Computed values

Q: What does PET-OMAD-S (machine-learned potential) give for zinc-blende GaP in F-43m (-2% biaxial strain in the (110) plane)?
A: The lowest zone-center optical phonon frequency (negative if imaginary) is 356.0 cm^-1.

Task: estimate the r²SCAN result for nickel disilicide in Fm-3m, No. 225.
Answer: lowest zone-center optical phonon frequency (negative if imaginary) 318.2 cm^-1

Q: What does MACE-MPA-0+D3(BJ) (machine-learned potential) give for MgZnCl4 in P2/m?
A: The lowest zone-center optical phonon frequency (negative if imaginary) is 86.33 cm^-1.

Experimentally, CuAlO2 (R-3m) has an electronic permittivity of 5.1 (single crystal, in the basal plane, fit to refractive-index dispersion from interference fringes).
Q: What does GGA-PBE give for delafossite copper(I) aluminate in R-3m, No. 166?
A: The lowest zone-center optical phonon frequency (negative if imaginary) is 149.6 cm^-1, the orientationally averaged electronic relative permittivity εr,∞ is 5.511, the directionally averaged long-wavelength refractive index is 2.348 and the optical birefringence (extraordinary minus ordinary) is -0.308.

Q: What does GGA-PBEsol give for Sr2ZrTiO6 in I4/m?
A: The lowest zone-center optical phonon frequency (negative if imaginary) is -34.53 cm^-1, the orientationally averaged electronic relative permittivity εr,∞ is 5.371, the directionally averaged long-wavelength refractive index is 2.318 and the optical birefringence (extraordinary minus ordinary) is 0.020.

Task: estimate the PET-OMat-S (machine-learned potential) result for PtCu3Al in R3m.
Answer: lowest zone-center optical phonon frequency (negative if imaginary) 59.81 cm^-1

Q: What does MACE-MPA-0 (machine-learned potential) give for NbV in Cmmm?
A: The lowest zone-center optical phonon frequency (negative if imaginary) is 165.9 cm^-1.

Q: What does r²SCAN give for Ga2MoO6 in P42/mnm?
A: The lowest zone-center optical phonon frequency (negative if imaginary) is 25.19 cm^-1.

Task: estimate the PET-OMat-S (machine-learned potential) result for hafnium tantalum silicide (HfTaSi2) in Pmmm, No. 47.
Answer: lowest zone-center optical phonon frequency (negative if imaginary) -72.44 cm^-1

Task: estimate the r2SCAN+D3(BJ)-ATM result for Zn2SeS in P3m1, No. 156 (+1% uniaxial deformation along [11-20]).
Answer: lowest zone-center optical phonon frequency (negative if imaginary) 46.33 cm^-1, orientationally averaged electronic relative permittivity εr,∞ 5.838 and directionally averaged long-wavelength refractive index 2.416

Q: What does non-SCC DFTB (tight binding) give for 4H-carborundum (+1.2% (0001) biaxial strain)?
A: The lowest zone-center optical phonon frequency (negative if imaginary) is 197.9 cm^-1.

Q: What does GGA-PBEsol give for magnesium indium aluminum oxide (MgInAlO4) in R3m, No. 160?
A: The lowest zone-center optical phonon frequency (negative if imaginary) is 121.5 cm^-1.

Task: estimate the GGA-PBEsol result for Ga2AlP2Sb in Imm2.
Answer: lowest zone-center optical phonon frequency (negative if imaginary) 65.19 cm^-1

Task: estimate the PET-OMat-S (machine-learned potential) result for Fe4Co3Mn intermetallic in Im-3m, No. 229.
Answer: lowest zone-center optical phonon frequency (negative if imaginary) 167.9 cm^-1

Task: estimate the PET-OMat-S+D3(BJ) (machine-learned potential) result for gallium aluminum antimonide (GaAlSb2) in P3m1, No. 156.
Answer: lowest zone-center optical phonon frequency (negative if imaginary) 40.33 cm^-1

Q: What does GGA-PBEsol give for SiGe in Ama2, No. 40 (+1.6% [100] uniaxial strain, lateral dimensions fixed)?
A: The lowest zone-center optical phonon frequency (negative if imaginary) is 66.59 cm^-1.

Q: What does PET-OMAD-S (machine-learned potential) give for fluorite-type cobalt disilicide in Fm-3m, No. 225 (+0.5% uniaxial deformation along [111])?
A: The lowest zone-center optical phonon frequency (negative if imaginary) is 327.4 cm^-1.

Q: What does PET-MAD-S 1.6 (machine-learned potential) give for Ga2BP3 in Imm2, No. 44?
A: The lowest zone-center optical phonon frequency (negative if imaginary) is 114.6 cm^-1.

Q: What does SevenNet-l3i5 (machine-learned potential) give for copper indium gallium oxide (Cu2InGaO5) in P63/mmc, No. 194?
A: The lowest zone-center optical phonon frequency (negative if imaginary) is 36.04 cm^-1.

Q: What does MACE-MPA-0 (machine-learned potential) give for ZnTiTeO6 in Cm, No. 8?
A: The lowest zone-center optical phonon frequency (negative if imaginary) is -103.3 cm^-1.

When unstrained SrFCl (P4/nmm) is measured, the electronic permittivity is 2.645 (along c) and the refractive index is 1.627 (at 589 nm, least principal value).
Q: What does GGA-PBEsol give for matlockite-type SrFCl in P4/nmm, No. 129 (-1.2% (001) biaxial strain)?
A: The lowest zone-center optical phonon frequency (negative if imaginary) is 105.0 cm^-1, the orientationally averaged electronic relative permittivity εr,∞ is 3.007, the directionally averaged long-wavelength refractive index is 1.734 and the optical birefringence (extraordinary minus ordinary) is -0.021.

Q: What does SevenNet-l3i5 (machine-learned potential) give for titanium niobium nitride (Ti3NbN4) in P4/mmm, No. 123?
A: The lowest zone-center optical phonon frequency (negative if imaginary) is 110.7 cm^-1.

Q: What does GGA-PBE give for Al3AsSb2 in P3m1, No. 156 ((11-20) in-plane biaxial strain of +3%, no out-of-plane cell relaxation)?
A: The lowest zone-center optical phonon frequency (negative if imaginary) is 50.03 cm^-1.

Task: estimate the GGA-PBE result for Sn4Ge3Si3 in R3m.
Answer: lowest zone-center optical phonon frequency (negative if imaginary) 32.80 cm^-1

Q: What does GGA-PBE give for Cr3Ir in Pm-3n (remark: doubtful)?
A: The lowest zone-center optical phonon frequency (negative if imaginary) is 94.79 cm^-1.

Q: What does GGA-PBEsol give for yttrium hexaboride in Pm-3m, No. 221?
A: The lowest zone-center optical phonon frequency (negative if imaginary) is 106.7 cm^-1.

Task: estimate the r²SCAN result for an ultrathin sheet of gallium(III) antimonide.
Answer: lowest zone-center optical phonon frequency (negative if imaginary) -103.1 cm^-1

Q: What does GGA-PBE give for SiSn in Imm2, No. 44?
A: The lowest zone-center optical phonon frequency (negative if imaginary) is 66.33 cm^-1.

Task: estimate the MACE-MPA-0 (machine-learned potential) result for an ultrathin sheet of Bi2STe2.
Answer: lowest zone-center optical phonon frequency (negative if imaginary) 37.47 cm^-1

Task: estimate the GGA-PBE result for CaCrO4 in I41/amd (-0.75% biaxial strain in the (001) plane).
Answer: lowest zone-center optical phonon frequency (negative if imaginary) 71.93 cm^-1, orientationally averaged electronic relative permittivity εr,∞ 3.585, directionally averaged long-wavelength refractive index 1.893 and optical birefringence (extraordinary minus ordinary) 0.111

Task: estimate the PET-OMAD-S (machine-learned potential) result for a sheet of Ca2CuO2Br2 (+1.6% biaxial strain in its plane).
Answer: lowest zone-center optical phonon frequency (negative if imaginary) 52.57 cm^-1

Q: What does GGA-PBEsol give for an ultrathin sheet of indium gallium sulfide (InGaS2) (isotropic in-plane strain of -1%)?
A: The lowest zone-center optical phonon frequency (negative if imaginary) is 53.78 cm^-1.